Calculated properties

We ran HSE06@PBE on ordered SrClBr0.5I0.5 [R3m] (biaxially strained by +1.2% in the (0001) plane) and found that its calculated band gap is 5.26 eV. As measured, Na (Im-3m) has a volume of 39.49 Å³/atom (293 K, diffraction). When body-centered cubic Na is calculated with MACE-MPA-0 (machine-learned potential), the volume is 36.6 Å³/atom. When CSi3 [Pm] is calculated with DFT (LDA), the density of states within about 0.4 eV of the Fermi level is 0.192 states/eV per atom. We ran DFT-PBE on Sn3SiGe2 [Imm2] (biaxially strained by -2% in the (001) plane) (remark: doubtful) and found that its density of states within about 0.2 eV of the Fermi level is 0.106 states/eV per atom. When GaAlNP [P3m1] (biaxially strained by -2% in the (10-10) plane) is calculated with PET-OMAD-S (machine-learned potential), the lowest optical phonon at the zone centre (negative if imaginary) is 107.0 cm⁻¹. When InAl2As2Sb [Cm] is calculated with DFT-PBEsol, the hole mass (harmonic mean over directions) is 0.113 m_e. When ordered Cd0.125Zn0.875S0.75Te0.25 [P3m1] (biaxially strained by +1.5% in the (11-20) plane) is calculated with DFT-PBEsol, the volume is 22.4 Å³/atom. When AlBNAs [Pmm2] (at a pressure of 4 GPa) is calculated with DFT (LDA), the volume is 11.5 Å³/atom. When Hg4S2SeTe [P3m1] is calculated with MACE-MPA-0 (machine-learned potential), the lowest optical phonon at the zone centre (negative if imaginary) is 18.33 cm⁻¹. We ran DFT-PBE on Pb2NbZrO6 [P4/mmm] (biaxially strained by +1% in the (001) plane) and found that its volume is 14.3 Å³/atom. Measurements on Ca4PtO6 (R-3c) find a volume of 12.87 Å³/atom (296 K, diffraction). We ran DFT-PBE on Ca4PtO6 [R-3c] and found that its volume is 13.2 Å³/atom. When ordered Sn0.5Si0.5O2 [P21/c] is calculated with DFT-PBEsol, the volume is 9.8 Å³/atom.